Task: estimate the GGA-PBE result for the (11-20) surface of RuIrCo [P3m1] (6.6 Å film) (remark: doubtful: it includes the strain energy of another functional's geometry).
Answer: surface energy 2.63 J/m2

Q: What does LDA give for a (100)-oriented Sr2ZrTiO6 surface [I4/m] (film 5.6 angstroms in thickness)?
A: The electron affinity is 2.08 eV.

Q: What does r²SCAN give for the point defect Vac_Li^× in LiPdGa2 [Fm-3m] (supercell size: 32 atoms)?
A: The mean outward shift of the defect site's first shell of neighbours is -0.117 Å and the largest shift of a host atom is 0.117 Å.

Task: estimate the GGA-PBEsol result for ZrB12 [Fm-3m].
Answer: lattice constant a 7.366 Å, density 3.672 g/cm³, mean distance to the nearest neighbour 1.758 Å and shortest distance between two atoms 1.677 Å
In the lab, ZrB12 (Fm-3m) shows a = 7.408 Å and a density of 3.63 g/cm³ (cubic, from X-rays).

Task: estimate the r²SCAN result for the point defect Pb_Ga in InGaAl2N4 [P-42m] (1 out of 4).
Answer: lattice constant a 4.604 Å, lattice constant c 4.625 Å, mean distance from the doped site to its 4 nearest neighbours 2.285 Å and change in volume per atom 3.557 %

Task: estimate the SCAN result for the point defect N_O (next to 2 Ru) in Sr2TiRuO6 [P4/mmm] (16.7% N-doped).
Answer: density of states within about 0.4 eV of the Fermi level 0.271 states/eV per atom

Q: What does GGA-PBEsol give for La6Ag2SiGeS14 [P3]?
A: The formation energy is -1.62 eV/atom.

Q: What does PET-MAD-S 1.6 (machine-learned potential) give for Ga3Al2P3As2 [Cm]?
A: The shear modulus (Hill average) is 44.89 GPa, the Young's modulus (Hill average) is 111.8 GPa, the Poisson's ratio (Hill average) is 0.245 and the Vickers hardness (empirical estimate) is 6.778 GPa.

Q: What does vdW-DF-C09 give for a (110) thin film of VPtSi (roughly 8 angstroms thick, using the ordered phase's crystallographic axes)?
A: The magnetic moment is 0.26 μB/atom.

Task: estimate the r2SCAN0 result for In2AlN3 [Cm].
Answer: theoretical widest gap near the Fermi level 2.523 eV and theoretical gap between filled and empty levels 2.523 eV

Q: What does rev-vdW-DF2 give for the point defect Vac_S^× (6-fold site) in Ti2OSSe [P-6m2] (supercell size: 30 atoms)?
A: The density of states within about 0.4 eV of the Fermi level is 0.731 states/eV per atom.

Task: estimate the r²SCAN result for the (100) facet of RuB2 (ruthenium diboride) [Pmmn] (film 14.2 angstroms in thickness).
Answer: surface energy 2.70 J/m2

Q: What does GGA-PBEsol give for a (010) thin film of CoFe (slab thickness ca. 8 Å, Miller indices {110} in the underlying cubic lattice, Ru substitution at the outermost Fe positions)?
A: The magnetic moment is 1.78 μB/atom.

Q: What does LDA give for Ga2AlInO6 [R3]?
A: The electron effective mass is 0.25 m_e.

Task: estimate the optB88-vdW result for Sb substituting for Se (site 3 of 3) in HfTiSSe3 [P3m1] (1 in 12).
Answer: density of states within about 0.4 eV of the Fermi level 0.309 states/eV per atom

Task: estimate the GGA-PBEsol result for a (11-20)-oriented Sn3C2Ge surface [P3m1] (film 3.7 angstroms in thickness).
Answer: mean distance to the nearest neighbour 2.168 Å, distance between the film's outermost nuclei 3.350 Å and shortest distance between two atoms 2.062 Å

Task: estimate the GGA-PBEsol result for MoPb2 [P3112].
Answer: lattice constant a 5.440 Å and lattice constant c 7.564 Å

Task: estimate the r2SCAN+rVV10 result for the point defect Vac_O^× (site 3 of 3) in CrO3 (chromium(VI) oxide) [Ama2] (supercell size: 32 atoms) (remark: doubtful).
Answer: largest spin moment on one atom 0.673 μB

Q: What does GGA-PBE give for the (001) facet of HfO2 (hafnia) [Pbca] (film 5.1 angstroms in thickness)?
A: The electron affinity is 4.03 eV.
As measured, HfO2 (phase not stated) has an electron affinity of 2.7 eV.

Q: What does GGA-PBEsol give for a (11-20)-oriented GeSi2C2Sn surface [P3m1] (film 3.5 angstroms in thickness)?
A: The ionization potential is 4.75 eV.

Q: What does LDA give for Sb4S3Te3 [Cm]?
A: The density of states within about 0.4 eV of the Fermi level is 0.304 states/eV per atom.

Q: What does GGA-PBE give for a (010)-oriented NbSn2 surface [Fddd] (film 7.4 angstroms in thickness)?
A: The mean distance to the nearest neighbour is 2.839 Å, the distance between the film's outermost nuclei is 6.147 Å and the shortest distance between two atoms is 2.769 Å.

Q: What does PET-OMAD-S+D3(BJ) (machine-learned potential) give for Cs2Pb2BrCl5 [I4/mmm]?
A: The volume is 35.0 Å³/atom.

Q: What does GGA-PBEsol give for the (0001) surface of geikielite (MgTiO3) [R-3] (13.9 Å film)?
A: The electron affinity is 2.34 eV.